Calculated properties

crystal; space group; theory; result; measured
CsRb3S2; P-4m2, No. 115; r2SCAN meta-GGA; formation energy -1.23 eV/atom; -
PdSn; P213; TM; volume 18.3 Å³/atom; PdSn (Pnma): volume = 18.74 Å³/atom (diffraction)